## CoAuAg2 in R3m
SOGGA results
N(E) within ~0.2 eV of E<sub>F</sub>: 0.806 states/eV per atom
average electron speed at the Fermi level: 3.816 10⁵ m/s
spin polarization near E<sub>F</sub>: -65.95 %
maximum local spin moment: 1.799 Bohr magnetons

## In<sub>2</sub>Al<sub>2</sub>NAs<sub>3</sub> in Cm
PET-OMat-S+D3(BJ) (machine-learned potential) results
remark: without LO-TO splitting
top zone-centre optical mode: 466 1/cm

## RuCo2Ag in P3m1, at 6 GPa
PBEsol results
remark: without LO-TO splitting
top zone-centre optical mode: 329 1/cm

## Al<sub>3</sub>BP<sub>4</sub> in Cm
r2SCAN results
speed of sound (longitudinal, polycrystalline): 8.559 km/s
aggregate shear-wave velocity V<sub>S</sub>: 4.972 km/s
θ<sub>D</sub> from elastic constants: 624.7 K

## InAlWO6 in P-31c, +3% biaxial strain in the (0001) plane, other dimensions held
r2SCAN+D3(BJ)-ATM results
lowest Γ-point phonon frequency excluding acoustic modes (imaginary reported as negative): 92.52 1/cm
average high-frequency dielectric constant: 4.721
directionally averaged long-wavelength refractive index: 2.173
optical birefringence (extraordinary minus ordinary): -0.137

## intermetallic CoPdNi<sub>2</sub> in P4/mmm
LDA results
N(E) within ~0.2 eV of E<sub>F</sub>: 1.485 states/eV per atom
average electron speed at the Fermi level: 2.464 10⁵ m/s
spin polarization near E<sub>F</sub>: -75.67 %
maximum local spin moment: 1.711 Bohr magnetons

## Sn<sub>3</sub>Se<sub>2</sub>Te in P2<sub>1</sub>/m
MACE-MPA-0 (machine-learned potential) results
remark: without LO-TO splitting
top zone-centre optical mode: 151 1/cm

## Y2Si2S7 in C2/m
r2SCAN results
remark: without LO-TO splitting
top zone-centre optical mode: 534 1/cm

## Na2SiSeO6 in R3
r2SCAN results
calculated direct band gap: 3.824 eV

## sodium silver titanium fluoride Na<sub>2</sub>AgTiF<sub>7</sub> in Cm
DD-RSH-CAM results
calculated VBM–CBM gap: 7.9 eV

## Ba<sub>2</sub>SH<sub>2</sub> in P-3m1, under 3 GPa pressure
PBEsol results
V/N: 23 Å3/atom

## rubidium sodium sulfide RbNaS in P4/nmm, +0.5% uniaxial strain parallel to [001]
PET-MAD-S 1.6 (machine-learned potential) results
V/N: 28 Å3/atom
observed: unstrained RbNaS (P4/nmm): volume = 27.78 Å³/atom (diffraction)